DFT results

Pd2RhCa3Sr3 (101) in Pnma by r2SCAN => electron work function 2.61 eV
AlBeLa3O7 in P6_3 by r²SCAN+U => theoretical minimum direct band gap 4.17 eV
CsMgMnSbO6 in P-1 by PBEsol, with faces that a learned potential relaxed and DFT didn't => formation energy of a 5 nm nanoparticle from MLIP-relaxed slabs (no DFT relaxation) -1.802 eV/atom
IrCr3Cd2S8 (110) in Pmma by r2SCAN (remark: on the first side of (110), next to Ir and S) => EFS(H2 dissociation, adjacent fragments, r²SCAN) -0.71 eV
Sr3K2O4 in R-3m by r²SCAN+rVV10 => modulus of rigidity (G) 26 GPa, Young modulus 63 GPa
Nb4CuS8 in F-43m by PBEsol => V/N 18.3 Å3/atom
Ru4Nb4Si7 in I4/mmm by r2SCAN => E_f -0.62 eV/atom
WCaNa4N4 in Cm by r2SCAN => E_f -0.64 eV/atom
GdNiO2 in C2/m by r²SCAN+U => E_f -2.39 eV/atom
ε-gallium monoselenide by rev-vdW-DF2 => theoretical energy gap 0.61 eV; vs lab value: band gap = 2.0 eV (300 K)
actinium(III) chloride (10-10) in P6_3/m by r²SCAN+rVV10 => γ_surf 0.30 J/m²
Ni4CoSb4Te in Cmcm by r2SCAN => E_f -0.20 eV/atom